## Ba2MgBi2 (space group Cmc21), hole carriers
r2SCAN + SOC results
remark: The undoped crystal's own electrons and holes change the coefficient by 10 μV/K or more up to 10¹⁸ per cm³ at 600 K and up to 10¹⁹ at 900 K, and the second set's often at heavier doping and lower temperature too. Those values, of which some even have their sign reversed, hang on the gap, and on giving electrons and holes the same relaxation time. r2SCAN usually makes a gap too narrow. HSE06 gives these bands a gap of 0.47 eV
peak thermoelectric power factor per relaxation time at 300 K for a thermopower magnitude of 100 μV/K or more: 4.5 ×10¹⁰ W/(m K² s)

## RbFe2Te3 (space group Cmcm), tellurium 3d5/2 core state
HSE06 hybrid DFT results
electron binding energy with the valence band edge Ev taken as zero: 568.80 eV

## MgInGaSe4 (space group I-4)
r2SCAN meta-GGA results
remark: signs depend on the cell's orientation
d14 (SHG): 27.8 pm/V
d31 (SHG): -8.33 pm/V

## Hf3Ge2 (space group P4/mbm)
PBEsol + SOC results
resistivity ρa at T = 300 K: 46 micro-ohm cm
ρc(300 K): 34 micro-ohm cm
observed: resistivity 110 μΩ cm (polycrystal, 293 K, four-probe)

## Mn2FeF6 (space group P42/mnm)
r2SCAN+U results
calculated Eg^dir: 2.86 eV

## Ag3AuF8 (space group C222)
r2SCAN meta-GGA results
remark: has imaginary modes
min. phonon freq. (imag. as negative): -13 1/cm

## GeSiO4 (space group P3121), T = 300 K
r2SCAN meta-GGA results
median heat-carrier speed in the least thermally conductive direction: 2.1 km/s
median τph (heat carriers, lowest-κ direction): 14 ps

## Na2H2P2O6·6H2O (space group C2/c)
r2SCAN+rVV10 results
mean force-constant self-term for Na: 64 N/m
mean force-constant self-term for H: 253 N/m
mean force-constant self-term for P: 925 N/m
mean force-constant self-term for O: 458 N/m